Computed values

Al2AsSb in P3m1, no. 156, uniaxial ε_[0001] = +2%, ε⊥ = 0
functional: DFT-PBE
remark: doubtful: the gap is so narrow that the bands may be inverted
hole mass (harmonic mean over directions): 0.170 m_e

DyAuSn in P63mc, no. 186
functional: MACE-MPA-0 (machine-learned potential)
volume: 23.9 Å³/atom

HfPbSiGeO8 in Imm2, no. 44
functional: WC
remark: doubtful: it includes the strain energy of another functional's geometry
formation energy: -2.08 eV/atom

SnZrTi2O8 in Pmm2, no. 25, P = 3 GPa
functional: SevenNet-l3i5 (machine-learned potential)
volume: 10.9 Å³/atom

BiTeI, ultrathin sheet, strained -0.75% along both in-plane axes
functional: DFT (LDA)
remark: without LO-TO splitting
highest zone-center phonon: 166 cm-1

Li2HfWO6 in R3, no. 146, uniaxial ε_[0001] = -4.5%, ε⊥ = 0
functional: HSE06@PBE
calculated band gap: 5.03 eV

SnGeO4 in P-421m, no. 113
functional: DFT-r2SCAN
volume: 10.7 Å³/atom

PdTe2, ultrathin sheet
functional: WC
remark: doubtful
hole mass (harmonic mean over directions): 1.117 m_e

wurtzite CdS, (0001) biaxial strain, ε = +1%
functional: DFT-PBE
lattice constant a: 4.242 Å
lattice constant c: 6.768 Å
density: 4.550 g/cm³
mean distance to the nearest neighbour: 2.578 Å
shortest distance from Cd to its first shell of neighbours: 2.578 Å
longest distance from Cd to its first shell of neighbours: 2.578 Å
measured: unstrained CdS (P63mc): a = 4.139, c = 6.719 Å (X-ray diffraction); unstrained CdS (greenockite, hexagonal, P63mc): density = 4.82 g/cm³

rutile TiO2 in P42/mnm, no. 136, uniaxial ε_[001] = +2%, ε⊥ = 0
functional: GFN1-xTB (tight binding)
energy relative to the unstrained cell: 3.484 meV/atom
uniaxial stress, positive in tension: 5.825 GPa

Sc2Ag2Sn in P4/mbm
functional: PET-OMat-S (machine-learned potential)
volume: 21.0 Å³/atom

GeBi3SbSe7 in P3m1, no. 156
functional: rev-vdW-DF2
remark: doubtful: the gap is so narrow that the bands may be inverted
hole mass (harmonic mean over directions): 0.159 m_e

Nb2CN in Imma, no. 74
functional: PET-OMAD-S (machine-learned potential)
energy relative to the P4/nmm order: -7.436 meV/atom

Ni2GeSi in P21/m, no. 11
functional: WC
density of states within about 0.2 eV of the Fermi level: 0.287 states/eV per atom

V2O5, ultrathin sheet, uniaxial ε = +3% along the shortest lattice translation
functional: DFT-HSE06
electron affinity: 6.28 eV

rock-salt TiC
functional: DFT (LDA)
calculated band gap: 0.00 eV

h-BN, (0001) biaxial strain, ε = +1%
functional: rVV10
volume: 9.4 Å³/atom
measured: unstrained BN (P63/mmc): volume = 9.04 Å³/atom (diffraction)

GeSi3 in Fmm2, no. 42, uniaxial strain ∥ [001]: -1.5%
functional: SevenNet-l3i5 (machine-learned potential)
lowest optical phonon at the zone centre (negative if imaginary): 152.0 cm⁻¹

Mg4SSe3 in Pm, no. 6, uniaxial strain ∥ [001]: -1.2%
functional: DFT-PBEsol
energy relative to the unstrained cell: 0.493 meV/atom
uniaxial stress, positive in tension: -0.506 GPa

AgIn in P-3m1, no. 164, (0001) biaxial strain, ε = +3%
functional: AM05
remark: doubtful: the k-mesh, or the interpolation on it, may be too coarse
density of states within about 0.2 eV of the Fermi level: 0.362 states/eV per atom
mean Fermi velocity: 9.503 10⁵ m/s

BaPbHfZrO6 in Pmmm, no. 47, uniaxial strain ∥ [010]: +2%
functional: DFT-r2SCAN
energy relative to the unstrained cell: 4.122 meV/atom
uniaxial stress, positive in tension: 4.560 GPa

BiFeTa2O8 in Cm, no. 8, uniaxial strain ∥ [010]: +2%
functional: PET-OMat-S (machine-learned potential)
volume: 13.2 Å³/atom

α-MgH2, P = 4 GPa
functional: vdW-DF-C09
volume: 9.5 Å³/atom
measured: MgH2 (P42/mnm) at ambient pressure: volume = 10.27 Å³/atom (diffraction)

PtPb3Se2Te2 in Pm, no. 6
functional: GFN1-xTB (tight binding)
remark: doubtful: it relaxed to a cell whose proportions differ from the given one's by over 8%
bulk modulus: 69 GPa

Ba2AlTaSe6 in P4/mmm, no. 123, P = 2 GPa
functional: SevenNet-0 (machine-learned potential)
volume: 26.4 Å³/atom

CuAlS2 in P63/mmc, no. 194, using the CuGaS2 cell parameters
functional: DFT-PBEsol
lowest optical phonon at the zone centre (negative if imaginary): 31.44 cm⁻¹
mean electronic relative permittivity: 6.916
long-wavelength refractive index (mean over directions): 2.630
measured: unstrained CuAlS2 (chalcopyrite, I-42d): refractive index = 2.4

SiO2 in I4/mmm, no. 139, (001) biaxial strain, ε = +1%
functional: non-SCC DFTB (tight binding)
volume: 16.9 Å³/atom
measured: unstrained SiO2 (P3221): volume = 12.56 Å³/atom (diffraction)

LaTaO4 in P-4m2
functional: SevenNet-0 (machine-learned potential)
remark: without LO-TO splitting
highest zone-center phonon: 662 cm-1
measured: LaTaO4 (P21/c): highest zone-centre phonon = 832 cm⁻¹ (polycrystal, 97.5% dense, infrared reflectivity fit)

Mg2GeSiO6 in R3, no. 146, (0001) biaxial strain, ε = -3.6%
functional: rigid-ion Morse (force field)
energy relative to the unstrained cell: 41.17 meV/atom
mean in-plane stress, positive in tension: -20.17 GPa

CuSnO2 in P4mm, no. 99, biaxially strained by +1% in the (001) plane, cell otherwise fixed
functional: rev-vdW-DF2
density of states within about 0.2 eV of the Fermi level: 0.412 states/eV per atom
mean Fermi velocity: 3.278 10⁵ m/s
energy relative to the unstrained cell: 2.180 meV/atom
mean in-plane stress, positive in tension: 2.184 GPa

PdO2 in P42/mnm, no. 136
functional: PW91
density of states within about 0.2 eV of the Fermi level: 0.871 states/eV per atom

GeSiS2Se2 in C2, no. 5
functional: DFT (LDA)
electron effective mass: 0.48 m_e